{"compound": "Na2Mn3GaO8", "space_group": "C2/c", "method": "PBE+U", "magnetic moment [Bohr magnetons per atom]": 0.7}
{"compound": "CsCr2P2", "space_group": "I4/mmm", "method": "r²SCAN", "magnetic moment [Bohr magnetons per atom]": 1.1}
{"compound": "LiFe2CuO6", "space_group": "R32", "system": "keeping the LiOs2CuO6 lattice", "method": "AM05", "magnetic moment [Bohr magnetons per atom]": 0.6}
{"compound": "Mn2FeNi9", "space_group": "Cmmm", "method": "PBEsol", "magnetic moment [Bohr magnetons per atom]": 1.2}
{"compound": "LiIrF6", "space_group": "R-3", "method": "rSCAN", "magnetic moment [Bohr magnetons per atom]": 0.2}
{"compound": "TiVO4", "space_group": "Cm", "method": "LDA", "magnetic moment [Bohr magnetons per atom]": 0.2}
{"compound": "Fe2Co3Pd3", "space_group": "R-3m", "system": "keeping the Fe2Co3Ni3 lattice", "method": "PW91", "magnetic moment [Bohr magnetons per atom]": 1.4}
{"compound": "MnNiZn2Te4", "space_group": "Pmm2", "system": "(001) plane strained biaxially by +2%", "method": "PBEsol", "remark": "doubtful: the k-mesh, or the interpolation on it, may be too coarse", "magnetic moment [Bohr magnetons per atom]": 0.4}
{"compound": "NdOI", "space_group": "P4/nmm", "system": "under an applied pressure of 8 GPa", "method": "LDA (VWN)", "magnetic moment [Bohr magnetons per atom]": 1.0}
{"compound": "AlVAs2I2", "space_group": "Cm", "method": "vdW-DF-cx", "magnetic moment [Bohr magnetons per atom]": 0.1}
{"compound": "YRu2VO7", "space_group": "C2/c", "method": "PBE+U", "magnetic moment [Bohr magnetons per atom]": 0.0}
{"compound": "MnFePd3Ni3", "space_group": "P-4m2", "system": "+1% uniaxial strain along [110]", "method": "LDA", "magnetic moment [Bohr magnetons per atom]": 1.2}
{"compound": "Mn2CO", "space_group": "R-3m", "method": "PBE", "magnetic moment [Bohr magnetons per atom]": 1.4}
{"compound": "MnVSi2", "space_group": "P21", "system": "uniaxial ε_[010] = -3.6%, ε⊥ = 0", "method": "PBEsol", "magnetic moment [Bohr magnetons per atom]": 0.2}
{"compound": "MnTe2", "space_group": "Pa-3", "method": "rev-vdW-DF2", "magnetic moment [Bohr magnetons per atom]": 1.0}
{"compound": "ordered VS1.5Se0.5", "space_group": "P-6m2", "system": "(0001) plane strained biaxially by +1.5%", "method": "r2SCAN+rVV10", "magnetic moment [Bohr magnetons per atom]": 0.3}
{"compound": "B2 TiCu", "space_group": "Pm-3m", "system": "started as CsCl type", "method": "PBEsol", "magnetic moment [Bohr magnetons per atom]": 0.4}
{"compound": "Co3Sn2S2", "space_group": "R-3m", "system": "-3% biaxial strain in the (11-20) plane, other dimensions held", "method": "PBEsol", "magnetic moment [Bohr magnetons per atom]": 0.1, "expt.": "Co3Sn2S2 (R-3m): net moment = 0.129 μB/atom (roughly, at 2 K, by SQUID magnetometry, on a single crystal)"}
{"compound": "B2 TiAu", "space_group": "Pm-3m", "method": "PBE", "magnetic moment [Bohr magnetons per atom]": 0.5}
{"compound": "Fe2PtNi", "space_group": "Pmmm", "system": "-0.8% biaxial strain in the (010) plane", "method": "LDA", "magnetic moment [Bohr magnetons per atom]": 1.5}
{"compound": "KFe2BiAs", "space_group": "I4mm", "system": "+1.5% biaxial strain in the (100) plane", "method": "WC", "magnetic moment [Bohr magnetons per atom]": 0.8}
{"compound": "WCrTe4", "space_group": "P-6m2", "method": "PBE", "magnetic moment [Bohr magnetons per atom]": 0.3}
{"compound": "FePdCo2", "space_group": "P4/mmm", "method": "revTPSS", "magnetic moment [Bohr magnetons per atom]": 1.6}
{"compound": "La4NiOS6", "space_group": "P63mc", "method": "PBE", "magnetic moment [Bohr magnetons per atom]": 0.2}
{"compound": "Co3Pd2Ni2", "space_group": "R3m", "system": "(0001) plane strained biaxially by +1.6%", "method": "LDA", "magnetic moment [Bohr magnetons per atom]": 1.0}
{"compound": "Cu2RhPt", "space_group": "P3m1", "method": "PBE", "magnetic moment [Bohr magnetons per atom]": 0.1}
{"compound": "cubic perovskite SrRuO3", "system": "under an applied pressure of 2.5 GPa", "method": "PBE", "magnetic moment [Bohr magnetons per atom]": 0.3, "expt.": "SrRuO3 (orthorhombic distorted perovskite (GdFeO3 type), Pnma) at ambient pressure: saturation moment per atom = 0.28 μB (high-field magnetization)"}
{"compound": "RhCo", "space_group": "P-6m2", "method": "PBEsol", "magnetic moment [Bohr magnetons per atom]": 1.3}
{"compound": "Cs2Ru2Fe2O7", "space_group": "P-1", "method": "r²SCAN", "magnetic moment [Bohr magnetons per atom]": 0.0}
{"compound": "Cs4V2O5", "space_group": "C2/c", "method": "PBE+U", "magnetic moment [Bohr magnetons per atom]": 0.0}
{"compound": "CoNi5O6", "space_group": "P-3m1", "system": "+1.2% biaxial strain in the (0001) plane", "method": "SCAN", "magnetic moment [Bohr magnetons per atom]": 0.1}
{"compound": "VPt3", "space_group": "Pm-3m", "method": "SCAN", "magnetic moment [Bohr magnetons per atom]": 0.4, "expt.": "saturation moment per atom = 0.025 μB (4.2 K, high-field magnetization to 150 kOe)"}